First-principles data

## GaAl2As2P (space group P3m1, no. 156)
DFT-LDA results
C33: 157.1 GPa
C44: 40.57 GPa
Poisson's ratio from the Hill-averaged bulk and shear moduli: 0.256
hardness (Vickers, empirical estimate): 6.944 GPa
longitudinal acoustic velocity (polycrystalline average): 5.977 km/s
transverse acoustic velocity v_T in polycrystalline form: 3.424 km/s

## Pb2FeTaO6 (space group Pmm2), +1% biaxial strain in the (010) plane
DFT (PBE) results
remark: not the ground state
maximum distance from Pb to its first-shell neighbors: 2.814 Å
strain along the (010) plane normal: -0.872 %

## Sc2Ge2S5 (space group P-3m1)
DFT (PBE) results
theoretical band-gap energy: 0.94 eV

## Ga6P5As (space group P3m1, no. 156)
PBEsol+D3 results
formation energy: -0.36 eV/atom

## AlGa2N3 (space group Cc, no. 9), -1.5% strain along the [100] axis, no transverse cell relaxation
DFT (PBE) results
directional harmonic mean hole mass ⟨1/m_h*⟩⁻¹: 0.522 m_e
strain-induced change in total energy: 2.732 meV atom⁻¹
uniaxial stress (tension positive): -5.216 GPa

## 2H-tungsten diselenide (space group P63/mmc, no. 194), -3.6% axial strain in the [0001] direction
GW (G0W0@PBE) results
remark: doubtful
theoretical minimum direct band gap: 2.916 eV
experiment: unstrained WSe2 (P63/mmc): smallest direct gap 1.62 eV (300 K, piezoreflectance)

## molybdenum(IV) sulfide, nanosheet, biaxially strained in plane by -2.4%
DFT-LDA results
theoretical minimum direct band gap: 2.119 eV

## Si2N2O (space group Cmc21), at 8 GPa
DFT (PBEsol) results
remark: without LO-TO splitting
highest optical phonon frequency at Γ: 1065 cm^-1

## BZO (space group I4/mcm, no. 140)
HSE06@PBE results
theoretical minimum direct band gap: 4.980 eV
experiment: BaZrO3 (cubic perovskite, Pm-3m): smallest direct gap 5.3 eV (Gamma-Gamma)

## LaYAl2O6 (space group I-42m, no. 121), under biaxial strain of -3.6% in the (001) plane
MACE-MPA-0 (machine-learned potential) results
cell volume per atom: 10.3 Å^3/atom

## SrCd2As2 (space group P-3m1, no. 164)
r2SCAN meta-GGA results
remark: without LO-TO splitting
highest optical phonon frequency at Γ: 165 cm^-1

## HfZrTi2Se8 (space group C222), -0.75% biaxial strain in the (010) plane
DFT (PBEsol) results
strain-induced change in total energy: 1.989 meV atom⁻¹
mean in-plane normal stress in the tension-positive convention: -1.646 GPa

## Si3CGe2 (space group P3m1, no. 156), under biaxial strain of +1.5% in the (0001) plane
DFT (PBEsol) results
strain-induced change in total energy: 4.004 meV atom⁻¹
mean in-plane normal stress in the tension-positive convention: 2.601 GPa

## WMoSe4 (space group P-6m2), +2.25% biaxial strain in the (0001) plane, other dimensions held
PET-OMAD-S+D3(BJ) (machine-learned potential) results
strain-induced change in total energy: 14.75 meV atom⁻¹
mean in-plane normal stress in the tension-positive convention: 5.336 GPa

## lead zirconium oxide (space group I4/mcm, no. 140)
DFT (PBE) results
density: 7.966 g/cc
⟨d_NN⟩: 2.223 Å
a-axis lattice constant: 5.851 Å
cell length c: 8.437 Å
⟨d⟩ from the Pb site to its 12 NNs: 2.956 Å
experiment: PbZrO3 (Pbam): density 8.3 g/cm³

## zinc metasilicate (space group Ibam, no. 72), +0.75% axial strain in the [100] direction
PET-OMat-S (machine-learned potential) results
cell volume per atom: 14.4 Å^3/atom
experiment: unstrained ZnSiO3 (C2/c): volume 11.05 Å³/atom (diffraction)

## Sb4S2TeSeI4 (space group Pm, no. 6), +3.6% shear deformation between [010] and [100]
PBE+D3(BJ) results
directional harmonic mean hole mass ⟨1/m_h*⟩⁻¹: 1.700 m_e
strain-induced change in total energy: 0.789 meV atom⁻¹
shearing stress: 0.233 GPa

## NaAgSe (space group Pmmm, no. 47), pressurized to 15 GPa
MS2 results
theoretical band-gap energy: 0.00 eV

## rutile-type silicon dioxide, -1.5% axial strain in the [100] direction
DFT (PBEsol) results
strain-induced change in total energy: 1.885 meV atom⁻¹
uniaxial stress (tension positive): -4.777 GPa

## Sb4Ga3BN8 (space group Pm, no. 6)
DFT (PBE) results
⟨d⟩ from the Sb site to its 4 NNs: 2.343 Å

## TiPd3Si3Ge (space group Pm, no. 6)
vdW-DF-cx results
formation energy: -0.45 eV/atom

## FePd (space group R-3m), -3% biaxial strain in the (10-10) plane, other dimensions held
PET-OMat-S (machine-learned potential) results
strain-induced change in total energy: 24.83 meV atom⁻¹
mean in-plane normal stress in the tension-positive convention: -3.695 GPa

## ZnNb2Se6 (space group P42/mnm, no. 136), pressurized to 8 GPa
DFT (PBE) results
a-axis lattice constant: 6.009 Å
cell length c: 10.85 Å
density: 6.147 g/cc
⟨d_NN⟩: 2.480 Å
smallest first-neighbour distance of zinc: 2.420 Å
maximum distance from Zn to its first-shell neighbors: 2.554 Å

## Ti4GeSi7 (space group C2)
r2SCAN meta-GGA results
remark: doubtful: the average over energy may be far from the value at the Fermi level itself, and can even change the other way
density of electronic states g(E) within roughly 0.4 eV on either side of the Fermi level: 0.338 states/eV per atom

## InGaSTe (space group Pm, no. 6), under biaxial strain of +2.4% in the (001) plane
AM05 results
cell volume per atom: 30.5 Å^3/atom

## Ga4Al2PAs5 (space group Cm, no. 8), under biaxial strain of +1.5% in the (100) plane
DFT (PBEsol) results
a-axis lattice constant: 20.58 Å
b: 4.046 Å
cell length c: 6.997 Å
density: 4.474 g/cc
⟨d_NN⟩: 2.435 Å
smallest first-neighbour distance of aluminum: 2.382 Å

## MnZnPI (space group Cm, no. 8), under biaxial strain of +2.25% in the (010) plane
DFT (PBE) results
magnetic moment: 0.00 μ_B/atom

## NiCu2Al2 (space group R3m, no. 160)
SevenNet-l3i5 (machine-learned potential) results
bulk modulus: 151 GPa

## ordered Sc0.6In0.4N (space group R-3m, no. 166), +1% axial strain in the [0001] direction
vdW-DF-C09 results
directional harmonic mean hole mass ⟨1/m_h*⟩⁻¹: 0.414 m_e

## CuC5N3H4S (space group P21), +1% biaxial strain in the (001) plane, other dimensions held
r²SCAN+D3(BJ) results
remark: doubtful
directional harmonic mean hole mass ⟨1/m_h*⟩⁻¹: 2.076 m_e

## RbNaGeAs2 (space group Ima2, no. 46)
HSE06@PBE results
theoretical band-gap energy: 1.32 eV

## ordered In0.5Ga0.5N (space group Pna21, no. 33)
PBE+rVV10L results
theoretical minimum direct band gap: 0.466 eV
experiment: In0.5Ga0.5N (alloy, wurtzite, P63mc): band gap 1.75 eV (film, 295 K, optical absorption)